DFT results

With r²SCAN+rVV10, we obtain for Be₃Sb₂P₄ (space group P2₁/c) a cell volume per atom of 19.3 Å^3/atom.
Calculations on MgFeCu2 (space group I-4m2) with r2SCAN meta-GGA yield a cell volume per atom of 13.3 Å^3/atom.
Calculations on Cd₂BeO₃ (space group Pmc2₁) with r2SCAN meta-GGA yield a cell volume per atom of 11.1 Å^3/atom.
With r2SCAN meta-GGA, we obtain for Ag₂HfTiO₅ (space group P1) a cell volume per atom of 13.5 Å^3/atom.
With r2SCAN meta-GGA, we obtain for Ti₄MoNi₃ (space group Pmma) a cell volume per atom of 14.0 Å^3/atom.
With r²SCAN+U, we obtain for BiMg₂Fe₃O₉ (space group P6₃22) a cell volume per atom of 11.3 Å^3/atom.
Calculations on AgScIr₂O₆ (space group R3) with r2SCAN meta-GGA yield a cell volume per atom of 11.8 Å^3/atom.
Calculations on Cr₉Te (space group P4/nmm) with r²SCAN+rVV10 yield a cell volume per atom of 15.7 Å^3/atom.
With r²SCAN+rVV10, we obtain for Co₂NiCu₃As₃ (space group P6₃/mmc) a cell volume per atom of 12.4 Å^3/atom.
With r2SCAN meta-GGA, we obtain for FeCo₅Ga₆ (space group Immm) a cell volume per atom of 11.8 Å^3/atom.
With r2SCAN meta-GGA, we obtain for Sc₃ZrN (space group R3m) a cell volume per atom of 19.0 Å^3/atom.
With r2SCAN meta-GGA, we obtain for Mo₂PdCu (space group P4mm) a cell volume per atom of 14.5 Å^3/atom.
With r2SCAN meta-GGA, we obtain for VZnC (space group C2/m) a cell volume per atom of 10.8 Å^3/atom.
With HSE06 hybrid DFT, we obtain for Na3AcOs2Si2O12 (space group Pn-3) a cell volume per atom of 10.3 Å^3/atom.
Calculations on CaAl₂HfO₆ (space group Pmn2₁) with r2SCAN meta-GGA yield a cell volume per atom of 9.8 Å^3/atom.
Calculations on Ga2O3 (space group Fddd) with r2SCAN meta-GGA yield a cell volume per atom of 10.3 Å^3/atom. Experimentally, Ga2O3 (C2/m) has a volume of 10.44 Å³/atom (273 K, diffraction).
With r²SCAN+rVV10, we obtain for Sn₂MoO₇ (space group P1̄) a cell volume per atom of 11.8 Å^3/atom.
Calculations on Ge₂MoS₇ (space group P2) with r²SCAN+rVV10 yield a cell volume per atom of 23.3 Å^3/atom.
With r2SCAN meta-GGA, we obtain for tau-MnAl (space group P4/mmm) a cell volume per atom of 14.0 Å^3/atom.
Calculations on SrCoN (space group Cmcm) with r2SCAN meta-GGA yield a cell volume per atom of 17.8 Å^3/atom.
Calculations on aluminum vanadate (AlVO₄) (space group P3₁21) with HSE06 hybrid DFT yield a cell volume per atom of 16.8 Å^3/atom.
Calculations on AlPO4 (space group P-1) with r2SCAN meta-GGA yield a cell volume per atom of 12.1 Å^3/atom. When AlPO4 (P3121) is measured, the volume is 12.89 Å³/atom (diffraction).
With r²SCAN+rVV10, we obtain for TiMnAuP (space group Pm) a cell volume per atom of 15.2 Å^3/atom.
Calculations on MnWO4(SeO3) (space group P-1) with r²SCAN+U+rVV10 yield a cell volume per atom of 11.8 Å^3/atom.